Calculated properties

WSiC2 (Pmc2_1, no. 26) / DFT (r2SCAN) / density of states N(E) averaged over approximately E_F ± 0.2 eV: 0.288 states/eV per atom
La2ScInN4 (lanthanum scandium indium nitride) (P4/mmm, no. 123) / vdW-DF3-opt1 / computed bandgap: 0.00 eV
Zn2SiSeS3 (P1) / DFT (r2SCAN) / m_e*: 0.26 mₑ
SrCO3 (R3m, no. 160), +0.75% uniaxial strain along [0001] / DFT (PBEsol) / volume: 12.7 Å^3/atom; vs measured: unstrained SrCO3 (Pnma): volume 12.95 Å³/atom (diffraction)
BaTaP2 (R-3m) / hybrid DFT (HSE06) / volume: 22.1 Å^3/atom
MnO (manganese oxide) (R3m, no. 160) / DFT (PBEsol) / volume: 12.1 Å^3/atom; vs measured: MnO (Fm-3m): volume 10.97 Å³/atom (diffraction)
Te3Se5O18 (R3, no. 146) / DFT (LDA) (remark: doubtful: it includes the strain energy of another functional's geometry) / E_form: -0.96 eV per atom
Sc6Al2CN (Fm-3m), +1.2% uniaxial strain along [111] / MS1 / density of states N(E) averaged over approximately E_F ± 0.2 eV: 0.324 states/eV per atom / E_strain: 1.272 meV per atom / uniaxial stress (tension positive): 2.286 GPa
V2Ru2PtAu3 intermetallic (Fmmm, no. 69) / DFT (PBEsol) / volume: 14.7 Å^3/atom
3R-MoS2, +2% uniaxial strain along [1-100] / LDA+SOC / volume: 17.1 Å^3/atom; vs measured: unstrained MoS2 (R3m): volume 17.61 Å³/atom (diffraction)
RhGe2 (rhodium germanide) (Fm-3m, no. 225) / SCAN / volume: 16.7 Å^3/atom
Ir2Si (iridium silicide) (Fm-3m, no. 225) / DFT (LDA) / density of states N(E) averaged over approximately E_F ± 0.2 eV: 0.799 states/eV per atom / mean Fermi velocity ⟨v_F⟩: 6.731 10⁵ m/s / G_Hill: 76.99 GPa / Young's modulus E in the Hill approximation: 212.1 GPa / C11: 494.0 GPa / C12: 186.1 GPa